Formula, Space group, Case, Method, Remark, Result, experiment
monoclinic Hf1 Se3 Te1 Zr1, C2/m, -, r2SCAN+D3(BJ), -, computed energy gap between occupied and unoccupied states 0.115 eV, -
monoclinic Cd4 S3 Se1, Cm, -, GW (G0W0 from r2SCAN), -, computed band gap E_g 1.96 eV, -
monoclinic As1 Mo2 S2, P2_1/m, "(110) face, 11.2 Å slab", r²SCAN, doubtful: the cell's symmetry or starting geometry may have kept it from a lower structure, work function 3.80 eV, -
ZrTiSnS6, R3, -, rVV10, doubtful: the gap is so narrow that the bands may be inverted, electron effective mass m* 0.82 mₑ, -
tetragonal Cu4 Pd4 Pt1, I4/mmm, "(100) face, 8.0 Å slab", HSE06, doubtful: it includes the strain energy of another functional's geometry, surface formation energy 1.54 J m⁻², -
rhombohedral Bi1 Mg1 O6 Rh2, R3, "neutral vacant oxygen site (3-fold site), 40-atom supercell, elemental reference states", r²SCAN, -, E_f 3.34 eV, -
CuGeO3, -, "Cr substituting for Cu in a sheet, 1 in 6", r²SCAN, -, total magnetization of the cell 7 μ_B, -
trigonal O14 Ru3 Sr6, P3, "iridium at the ruthenium position (site 2 of 3), 1/6 substitution", v2-sregTM, not the ground state, density of states within about 0.4 eV of the Fermi energy 0.310 states/eV per atom; spin polarization P close to the Fermi level -38.44 %; total magnetization of the cell 10.97 μ_B; highest spin magnetic moment among all atomic sites 1.886 μ_B, -
hexagonal Cr1 Ir1, P-6m2, "(11-20) face, 12.0 Å slab", r2SCAN+rVV10, "doubtful: the cells may be in different spin or electronic states, so their differences needn't come from the stated change", surface formation energy 3.60 J m⁻², -
rhombohedral Ba2 Pd1 Se1, R-3m, "(11-20) face, 4.6 Å slab", HSE06, -, average nearest-neighbor distance ⟨d_NN⟩ 3.021 Å; slab thickness between the outermost nuclei 2.110 Å; minimum nearest-neighbour distance 2.999 Å, -
ScAuAg, P4/mmm, -, r²SCAN, -, density of states within about 0.2 eV of the Fermi energy 0.338 states/eV per atom, -
tetragonal Ag2 Ge1 Mg1 S4, I-4, "(100) face, 5.6 Å slab", HSE06, -, CBM depth below vacuum 3.51 eV, -
monoclinic Au3 Ni1, C2/m, "zinc at the nickel position, 1/8 substitution", HSE06, -, density of states within about 0.4 eV of the Fermi energy 0.321 states/eV per atom, -
tetragonal Cu1 Ta2 W1, P4/mmm, -, HSE06, -, computed band gap E_g 0.00 eV, -
Ga2Al2N3P, R3m, "neutral N-on-P antisite, 32-atom cell, from the pure elements", LDA, doubtful: it includes the strain energy of another functional's geometry, E_f -1.60 eV, -
At, Cmce, "sheet, 2 layers", HSE06+D3, -, CBM depth below vacuum 4.68 eV, -
Nb3MoRu2, Cmmm, -, r²SCAN, -, E_f -0.28 eV/atom, -
monoclinic Ag1 Br1 H3 N1, P2_1/m, "(010) face, 14.8 Å slab", PBEsol, -, ionization potential (IP) 5.24 eV, -
orthorhombic Co1 Si1 Zr1, Cmcm, -, SevenNet-l3i5 (machine-learned potential), -, average volume per atom 14.9 Å^3/atom, -
monoclinic Bi1 Ca1 O3, P2_1/c, "(010) face, 9.0 Å slab", HISS, -, computed minimum direct energy gap 2.727 eV, -
trigonal Cu3 Ga2 Hf2 Ni1, P3m1, "(11-20) face, 4.1 Å slab", HSEsol, -, work function 4.30 eV, -
Y3RhPd2InSn2, Amm2, "(010) surface, 19.9 Å film", SOGGA, -, work function 3.41 eV, -
orthorhombic Al1 Ge1 Ni4, Pmc2_1, "thallium at the aluminum position, 1/4 substitution", r2SCAN+SOC, doubtful: it includes the strain energy of another functional's geometry, substitution energy E_sub 2.82 eV, -
beta-B3Si, -, "selenium at the silicon position (site 1 of 2), 1/16 substitution", evGW0@r2SCAN, -, computed largest energy gap near the Fermi level 1.859 eV; computed energy gap between occupied and unoccupied states 1.859 eV, undoped B3Si (Imma): band gap = 2.0 eV (diffuse reflectance)
rhombohedral Ga2 Se6 Zn3, R3, "lithium at the zinc position, 1/9 substitution", HSE06, doubtful: it includes the strain energy of another functional's geometry, substitution energy E_sub 0.71 eV, -
tetragonal Pd2 Ti1 V5, P-4m2, "scandium at the titanium position, 1/4 substitution", r²SCAN, -, density of states within about 0.4 eV of the Fermi energy 1.104 states/eV per atom, -
zirconium trisulfide, -, "chlorine at the sulfur position (3-fold site) in a sheet, 4.17% Cl substitution", HSEsol, "doubtful: a missing or small moment may come from starting with too little spin, or none", computed largest energy gap near the Fermi level 0.785 eV; computed energy gap between occupied and unoccupied states 0.000 eV; total magnetization of the cell 0.000 μ_B; highest spin magnetic moment among all atomic sites 0.000 μ_B, -
tetragonal As4 Be1 Ge1 Si1 Zn1, I-4, -, PET-MAD-S 1.6 (machine-learned potential), -, elastic-constant Debye temperature T_D 382.7 K, -
In7AlP4As4, Cmm2, "neutral As vacancy (next to 4 In), 32-atom cell", HSE06, -, computed largest energy gap near the Fermi level 0.736 eV; computed energy gap between occupied and unoccupied states 0.000 eV, -
orthorhombic Ta1 W3, Immm, "(010) face, 4.5 Å slab", optB86b-vdW, -, work function 4.76 eV, -
tetragonal Ag12 Ga1 Zn3, P4/mmm, -, LDA, -, density of states within about 0.4 eV of the Fermi energy 0.287 states/eV per atom, -
tetragonal Ga4 Hf1 V2, I4/mmm, "neutral vacant gallium site, 28-atom host supercell", PBEsol, -, density of states within about 0.4 eV of the Fermi energy 0.584 states/eV per atom, -